Computed values

C20H20Cu5N6O14 (P-1) by r2SCAN+rVV10 → ∂E$_{g}$/∂p -43.7 meV/GPa, calculated derivative of the band gap with respect to ln V 0.83 eV, calculated derivative of the smallest direct gap with respect to ln V 0.96 eV, slope of ln(magnetic moment) vs. ln(volume) 0.03, bulk modulus (K) 19.1 GPa
BaPt$_{2}$S$_{4}$ (P2$_{1}$/m) by r2SCAN → ∂E$_{g}$/∂p -19.3 meV/GPa, calculated derivative of the band gap with respect to ln V 1.03 eV, calculated derivative of the smallest direct gap with respect to ln V -0.12 eV, bulk modulus (K) 53.1 GPa
Cs$_{2}$NaVCl$_{6}$ (Fm$\bar{3}$m) by r2SCAN+U+rVV10 → ∂E$_{g}$/∂p -30.7 meV/GPa, calculated derivative of the band gap with respect to ln V 0.84 eV, calculated derivative of the smallest direct gap with respect to ln V 0.48 eV, slope of ln(magnetic moment) vs. ln(volume) 0.06, bulk modulus (K) 27.3 GPa
BaAsSe$_{2}$ (C2) by r2SCAN+rVV10 → ∂E$_{g}$/∂p -60.7 meV/GPa, calculated derivative of the band gap with respect to ln V 1.92 eV, calculated derivative of the smallest direct gap with respect to ln V 1.55 eV, bulk modulus (K) 31.6 GPa
LaGaSe$_{2}$ (C2) by r2SCAN+rVV10 → ∂E$_{g}$/∂p -32.1 meV/GPa, calculated derivative of the band gap with respect to ln V 2.05 eV, calculated derivative of the smallest direct gap with respect to ln V 1.45 eV, bulk modulus (K) 63.9 GPa
CaGe(PO$_{4}$)$_{2}$ (C2/m) by r2SCAN → ∂E$_{g}$/∂p 75.7 meV/GPa, calculated derivative of the band gap with respect to ln V -6.14 eV, calculated derivative of the smallest direct gap with respect to ln V -4.01 eV, bulk modulus (K) 81.1 GPa
Bi2MnSnO6 (R3) by r2SCAN+U → ∂E$_{g}$/∂p -38.0 meV/GPa, calculated derivative of the band gap with respect to ln V 3.16 eV, calculated derivative of the smallest direct gap with respect to ln V 3.19 eV, slope of ln(magnetic moment) vs. ln(volume) 0.04, bulk modulus (K) 83.3 GPa
K$_{2}$Pb$_{3}$(CO$_{3}$)$_{3}$F$_{2}$ (P6$_{3}$/mmc) by r2SCAN+rVV10 → ∂E$_{g}$/∂p 0.8 meV/GPa, calculated derivative of the band gap with respect to ln V -0.04 eV, calculated derivative of the smallest direct gap with respect to ln V -5.00 eV, bulk modulus (K) 53.9 GPa
NiGa$_{2}$VO$_{6}$ (C2/c) by r2SCAN+U → ∂E$_{g}$/∂p -11.3 meV/GPa, calculated derivative of the band gap with respect to ln V 1.98 eV, calculated derivative of the smallest direct gap with respect to ln V 2.14 eV, slope of ln(magnetic moment) vs. ln(volume) 0.21, bulk modulus (K) 175 GPa
V2Te3 (C2/m) by r2SCAN+rVV10 → ∂E$_{g}$/∂p -21.6 meV/GPa, calculated derivative of the band gap with respect to ln V 0.54 eV, calculated derivative of the smallest direct gap with respect to ln V 1.01 eV, slope of ln(magnetic moment) vs. ln(volume) 0.84, bulk modulus (K) 25.2 GPa
Ca$_{5}$MnS$_{6}$ (C2/m) by r2SCAN → ∂E$_{g}$/∂p -55.3 meV/GPa, calculated derivative of the band gap with respect to ln V 3.56 eV, calculated derivative of the smallest direct gap with respect to ln V 3.63 eV, slope of ln(magnetic moment) vs. ln(volume) 0.02, bulk modulus (K) 64.3 GPa
C9H13N5S2 (P-1) by r2SCAN+rVV10 → ∂E$_{g}$/∂p -68.5 meV/GPa, calculated derivative of the band gap with respect to ln V 0.87 eV, calculated derivative of the smallest direct gap with respect to ln V 0.64 eV, bulk modulus (K) 12.8 GPa
BaGa2SnS6 (C2/c) by r2SCAN+rVV10 → ∂E$_{g}$/∂p -0.3 meV/GPa, calculated derivative of the band gap with respect to ln V 0.02 eV, calculated derivative of the smallest direct gap with respect to ln V 0.02 eV, bulk modulus (K) 52.8 GPa
EuY$_{2}$Se$_{4}$ (Pnma) by r2SCAN+rVV10 → ∂E$_{g}$/∂p -31.4 meV/GPa, calculated derivative of the band gap with respect to ln V 1.69 eV, calculated derivative of the smallest direct gap with respect to ln V 1.69 eV, slope of ln(magnetic moment) vs. ln(volume) 0.03, bulk modulus (K) 53.9 GPa
SrCu$_{2}$GeS$_{4}$ (Pmn2$_{1}$) by r2SCAN → ∂E$_{g}$/∂p 60.7 meV/GPa, calculated derivative of the band gap with respect to ln V -3.58 eV, calculated derivative of the smallest direct gap with respect to ln V -3.59 eV, bulk modulus (K) 58.9 GPa
rocksalt-derived Mg$_{2}$NbN$_{3}$ (C2/m) by r2SCAN → ∂E$_{g}$/∂p -4.9 meV/GPa, calculated derivative of the band gap with respect to ln V 0.96 eV, calculated derivative of the smallest direct gap with respect to ln V 0.29 eV, bulk modulus (K) 195 GPa
MnPtO4 (I41md) by r2SCAN+U → ∂E$_{g}$/∂p 17.7 meV/GPa, calculated derivative of the band gap with respect to ln V -4.45 eV, calculated derivative of the smallest direct gap with respect to ln V -4.63 eV, slope of ln(magnetic moment) vs. ln(volume) 0.62, bulk modulus (K) 251 GPa
C$_{6}$H$_{14}$ClNO$_{6}$ (P2$_{1}$) by r2SCAN+rVV10 → ∂E$_{g}$/∂p -45.3 meV/GPa, calculated derivative of the band gap with respect to ln V 0.65 eV, calculated derivative of the smallest direct gap with respect to ln V 0.55 eV, bulk modulus (K) 14.3 GPa
weberite-type Sm$_{3}$TaO$_{7}$ (Cmcm) by r2SCAN (remark: 4f levels left out) → ∂E$_{g}$/∂p -0.7 meV/GPa, calculated derivative of the band gap with respect to ln V 0.12 eV, calculated derivative of the smallest direct gap with respect to ln V 0.08 eV, bulk modulus (K) 168 GPa
ordered CdTe$_{0.25}$Se$_{0.75}$ (P$\bar{4}$3m) by r2SCAN+rVV10 → ∂E$_{g}$/∂p 38.2 meV/GPa, calculated derivative of the band gap with respect to ln V -1.94 eV, calculated derivative of the smallest direct gap with respect to ln V -1.94 eV, bulk modulus (K) 50.8 GPa
Ba2CaAl2Sb4 (C2/m) by r2SCAN+rVV10 → ∂E$_{g}$/∂p -48.5 meV/GPa, calculated derivative of the band gap with respect to ln V 1.80 eV, calculated derivative of the smallest direct gap with respect to ln V 1.85 eV, bulk modulus (K) 37.1 GPa
Rb$_{2}$ScF$_{5}$ (C2/m) by r2SCAN → ∂E$_{g}$/∂p 27.3 meV/GPa, calculated derivative of the band gap with respect to ln V -0.91 eV, calculated derivative of the smallest direct gap with respect to ln V -0.92 eV, bulk modulus (K) 33.5 GPa
C10H28ClN5O11S (C2) by r2SCAN+rVV10 → ∂E$_{g}$/∂p -3.3 meV/GPa, calculated derivative of the band gap with respect to ln V 0.07 eV, calculated derivative of the smallest direct gap with respect to ln V 0.10 eV, bulk modulus (K) 19.9 GPa
Ba$_{3}$Mn$_{2}$TiO$_{9}$ (P6$_{3}$/mmc) by r2SCAN+U → ∂E$_{g}$/∂p 27.7 meV/GPa, calculated derivative of the band gap with respect to ln V -4.14 eV, calculated derivative of the smallest direct gap with respect to ln V -4.14 eV, slope of ln(magnetic moment) vs. ln(volume) 0.45, bulk modulus (K) 150 GPa
CsErP$_{4}$O$_{12}$ (P2$_{1}$/c) by r2SCAN (remark: 4f levels left out) → ∂E$_{g}$/∂p 73.5 meV/GPa, calculated derivative of the band gap with respect to ln V -4.82 eV, calculated derivative of the smallest direct gap with respect to ln V -4.87 eV, bulk modulus (K) 65.5 GPa
C$_{3}$H$_{9}$AsN$_{6}$O$_{4}$ (P$\bar{1}$) by r2SCAN+rVV10 → ∂E$_{g}$/∂p -53.9 meV/GPa, calculated derivative of the band gap with respect to ln V 1.02 eV, calculated derivative of the smallest direct gap with respect to ln V 0.89 eV, bulk modulus (K) 18.9 GPa
pyrite-type SiN$_{2}$ by r2SCAN → ∂E$_{g}$/∂p 19.6 meV/GPa, calculated derivative of the band gap with respect to ln V -6.89 eV, calculated derivative of the smallest direct gap with respect to ln V -3.87 eV, bulk modulus (K) 351 GPa [experiment: bulk modulus 354 GPa]
BaAg(SeO$_{4}$)$_{2}$ (P$\bar{1}$) by r2SCAN → ∂E$_{g}$/∂p -3.2 meV/GPa, calculated derivative of the band gap with respect to ln V 0.14 eV, slope of ln(magnetic moment) vs. ln(volume) 0.07, bulk modulus (K) 43.1 GPa
double perovskite La$_{2}$MgSnO$_{6}$ by r2SCAN → ∂E$_{g}$/∂p 55.8 meV/GPa, calculated derivative of the band gap with respect to ln V -8.21 eV, calculated derivative of the smallest direct gap with respect to ln V -8.70 eV, bulk modulus (K) 147 GPa
Sr$_{2}$Sc$_{2}$(B$_{2}$O$_{5}$)(BO$_{3}$)$_{2}$ (P$\bar{1}$) by r2SCAN → ∂E$_{g}$/∂p 27.9 meV/GPa, calculated derivative of the band gap with respect to ln V -2.86 eV, calculated derivative of the smallest direct gap with respect to ln V -3.79 eV, bulk modulus (K) 103 GPa
Ba$_{2}$PdTiO$_{6}$ (Fm$\bar{3}$m) by r2SCAN → ∂E$_{g}$/∂p 19.0 meV/GPa, calculated derivative of the band gap with respect to ln V -3.23 eV, calculated derivative of the smallest direct gap with respect to ln V -3.25 eV, bulk modulus (K) 170 GPa
Gd$_{3}$TaO$_{7}$ (C222$_{1}$) by r2SCAN → ∂E$_{g}$/∂p -1.7 meV/GPa, calculated derivative of the band gap with respect to ln V 0.23 eV, slope of ln(magnetic moment) vs. ln(volume) 0.03, bulk modulus (K) 137 GPa